DFT results

CdSn₂O₂Br₂ (C2/m, No. 12), sheet, 3 layers thick by HSE12s → calculated smallest direct gap 2.897 eV
SrCF (C2/m, No. 12), (010) face, t_film = 4.1 Å by vdW-DF3-opt1 → calculated smallest direct gap 3.456 eV
CsAlH2 (Cmcm), (100) surface, 14.8 Å film by HSE06 → calculated smallest direct gap 0.546 eV
MgHN (Ama2), (110) surface, 5.3 Å film by HSE06 → calculated smallest direct gap 3.068 eV
BaCaCdPAs (Cmc21), (110) surface, 12.7 Å film by PBEsol → calculated smallest direct gap 0.878 eV
CdHgSSe (P3m1), (11-20) surface, 10.6 Å film by HSE06 → calculated smallest direct gap 1.800 eV
KCdBiCl₆ (P312, No. 149) by AM05 → calculated smallest direct gap 3.986 eV
MgZn₂O₃ (P3̄m1, No. 164), (112̄0) face, t_film = 4.5 Å by HISS → calculated smallest direct gap 2.082 eV [experiment: MgZn2O3 (alloy, P63mc): band gap 3.99 eV (film, optical transmission)]
La2YCu3O6 (C2/m), (110) surface, 3.6 Å film by LDA → calculated smallest direct gap 1.904 eV
CdInSbS (R3m, No. 160), (112̄0) face, t_film = 4.4 Å by HSE06 → calculated smallest direct gap 2.636 eV
niobium trisulfide-I, sheet, 2 layers thick by HSE06+D3 → calculated smallest direct gap 1.521 eV [experiment: bulk NbS3 (type II, P21/m): band gap 0.38 eV (Peierls (CDW) gap 2Δ, below the Peierls transition, resistivity)]
ScGeTaO₆ (P4₂nm, No. 102) by HSE06 → calculated smallest direct gap 4.089 eV